Calculated properties

Formula; Space group; System; Theory; Remark; Result; expt.
rhombohedral thallium(I) hexafluorophosphate; R-3m; K at the Tl position (KTl), 1 in 4; HSE06@PBE; -; "calculated largest Eg near the Fermi energy 7.288 eV; calculated energy separation between the highest filled and lowest empty states 7.288 eV"; -
orthorhombic Mo2S3Se; Pmn2_1; -; PBE+D3(BJ); -; "calculated largest Eg near the Fermi energy 0.767 eV; calculated energy separation between the highest filled and lowest empty states 0.767 eV"; Mo2S3Se (alloy, P63/mmc): optical gap = 1.79 eV (1 layer, photoluminescence)
ZrPI; -; two-dimensional crystal; PBE0@PBE; -; "calculated largest Eg near the Fermi energy 3.191 eV; calculated energy separation between the highest filled and lowest empty states 3.191 eV"; -
monoclinic NaPSe2; C2/m; neutral Se vacancy (VSe) (5-fold site), 32-atom cell; HSE06@PBE; doubtful; calculated largest Eg near the Fermi energy 0.646 eV; -
rhombohedral calcium cyanamide; R-3m; B at the C position (BC), 1 in 8; r2SCAN; -; "calculated largest Eg near the Fermi energy 3.772 eV; calculated energy separation between the highest filled and lowest empty states 0.000 eV"; -
trigonal InGa3S4; P3m1; Cl at the S position (ClS) (site 3 of 4), 1 in 16; HSE06; doubtful; "calculated largest Eg near the Fermi energy 0.958 eV; total magnetic moment per cell 0.500 μB; max. atomic spin moment ms 0.053 μB"; -
trigonal In3GaTe2Se2; P3m1; neutral In antisite on the Ga site (InGa), 32-atom cell; PBE+D3(BJ); -; "calculated largest Eg near the Fermi energy 0.200 eV; calculated energy separation between the highest filled and lowest empty states 0.200 eV"; -
triclinic SiGe; P1; -; GFN1-xTB (tight binding); -; "calculated largest Eg near the Fermi energy 0.274 eV; calculated energy separation between the highest filled and lowest empty states 0.274 eV"; Si0.5Ge0.5 (alloy, amorphous): optical gap = 1.43 eV (film, hydrogenated a-Si,Ge:H, about 50 at.% Ge, magnetron sputtered, Tauc plot)
trigonal InGa3P3As; P3m1; neutral As vacancy (VAs), 32-atom cell; HSE06+D3(BJ); -; "calculated largest Eg near the Fermi energy 0.428 eV; calculated energy separation between the highest filled and lowest empty states 0.000 eV"; -
orthorhombic Li2PNO2; Cmc2_1; -; HSE06@PBE; -; "calculated largest Eg near the Fermi energy 7.492 eV; calculated energy separation between the highest filled and lowest empty states 7.492 eV"; -
chalcopyrite CuGaTe2; I-42d; Se substituting for Te, 1 in 16; PBEsol+D3(BJ); -; "calculated largest Eg near the Fermi energy 0.254 eV; calculated energy separation between the highest filled and lowest empty states 0.254 eV"; CuGaTe2 (I-42d): band gap = 1.24 eV (300 K, p-type)
alpha-Al2S3; P61; -; HSE06@PBE; -; "calculated largest Eg near the Fermi energy 4.106 eV; calculated energy separation between the highest filled and lowest empty states 4.106 eV"; band gap = 4.1 eV (α, 300 K)
tetragonal Mg2HfSiAs4; I-4; -; HSE06; -; "calculated largest Eg near the Fermi energy 1.674 eV; calculated energy separation between the highest filled and lowest empty states 1.674 eV"; -
monoclinic GaAl2AsSb2; Pm; neutral Al antisite on the Ga site (AlGa) (next to 3 As and 1 Sb), 24-atom cell; HSE06@PBE; -; "calculated largest Eg near the Fermi energy 1.130 eV; calculated energy separation between the highest filled and lowest empty states 1.130 eV"; -
In3Ga4AlP8; Pm; neutral P-on-In antisite (site 2 of 3), 32-atom cell; HSE03; -; "calculated largest Eg near the Fermi energy 0.869 eV; calculated energy separation between the highest filled and lowest empty states 0.869 eV"; -
chromium silicon telluride; -; two-dimensional crystal; r2SCAN; -; "calculated largest Eg near the Fermi energy 0.759 eV; calculated energy separation between the highest filled and lowest empty states 0.759 eV"; -
marcasite-type ruthenium diphosphide; -; -; r2SCAN+rVV10; -; "calculated largest Eg near the Fermi energy 0.635 eV; calculated energy separation between the highest filled and lowest empty states 0.635 eV"; optical gap = 1.0 eV (298 K, approximate, sintered sample, diffuse reflectance)
trigonal GaAlN2; P3m1; -; HSE06; -; "calculated largest Eg near the Fermi energy 4.111 eV; calculated energy separation between the highest filled and lowest empty states 4.111 eV"; -
triclinic Ge11Si; P1; -; HSE06; -; "calculated largest Eg near the Fermi energy 0.608 eV; calculated energy separation between the highest filled and lowest empty states 0.608 eV"; -
orthorhombic barium indate; -; -; HSE06; -; "calculated largest Eg near the Fermi energy 2.267 eV; calculated energy separation between the highest filled and lowest empty states 2.267 eV"; optical gap = 2.94 eV (at an unstated temperature, by diffuse reflectance spectroscopy, on a polycrystal)
Li3Cl2Br; P3m1; Te substituting for Br (site 2 of 2), 1 in 8; r2SCAN; -; "calculated largest Eg near the Fermi energy 3.417 eV; calculated energy separation between the highest filled and lowest empty states 0.000 eV"; -
KCd4P3; R-3m; under -3% of biaxial strain in the (0001) plane; r2SCAN+D3(BJ); -; "calculated largest Eg near the Fermi energy 0.446 eV; calculated energy separation between the highest filled and lowest empty states 0.446 eV"; -
hexagonal WMo3S6Se2; P-6m2; neutral W antisite on the Mo site (WMo) (site 1 of 2), 36-atom cell; optB88-vdW; -; "calculated largest Eg near the Fermi energy 0.779 eV; calculated energy separation between the highest filled and lowest empty states 0.779 eV"; -
B2 potassium bromide; -; Cl at the Br position (ClBr), 1 in 16; r2SCAN; -; "calculated largest Eg near the Fermi energy 4.813 eV; calculated energy separation between the highest filled and lowest empty states 4.813 eV"; undoped KBr (phase not stated): band gap = 7.4 eV (from Wannier series limit, n=1 and 2 lines, optical exciton series)
monoclinic Sn2S3Se; Cm; -; rev-vdW-DF2; -; "calculated largest Eg near the Fermi energy 0.892 eV; calculated energy separation between the highest filled and lowest empty states 0.892 eV"; -
monoclinic Ge3Si3N8; Pm; -; LDA; -; "calculated largest Eg near the Fermi energy 3.171 eV; calculated energy separation between the highest filled and lowest empty states 3.171 eV"; -
cubic Na2PtH6; Fm-3m; -; HSE06@PBE; -; "calculated largest Eg near the Fermi energy 4.473 eV; calculated energy separation between the highest filled and lowest empty states 4.473 eV"; -
orthorhombic SrGaAlTe4; I222; La at the Sr position (LaSr), 1 in 4; PBE; -; "calculated largest Eg near the Fermi energy 0.630 eV; calculated energy separation between the highest filled and lowest empty states 0.000 eV"; -
Y2Te2Se; -; Sb at the Te position (SbTe) in a sheet, 1 in 14; PBEsol; doubtful: the moment doesn't fit the electron count, so bands are partly filled on this k-mesh; "calculated largest Eg near the Fermi energy 0.406 eV; calculated energy separation between the highest filled and lowest empty states 0.000 eV"; -
MnSb2F12; -; Sn at the Sb position (SnSb) in a sheet, 25% Sn; PBEsol; -; "calculated largest Eg near the Fermi energy 1.186 eV; calculated energy separation between the highest filled and lowest empty states 0.075 eV"; -
monoclinic HfTiZr2Si4O16; C2; -; PBE0; -; "calculated largest Eg near the Fermi energy 4.765 eV; calculated energy separation between the highest filled and lowest empty states 4.765 eV"; -
orthorhombic silicon dioxide; Pna2_1; neutral O vacancy (VO) (site 2 of 2), 24-atom cell; HSE06@PBE; -; "calculated largest Eg near the Fermi energy 6.985 eV; calculated energy separation between the highest filled and lowest empty states 6.985 eV"; undoped SiO2 (phase not stated): band gap = 9.0 eV (300 K)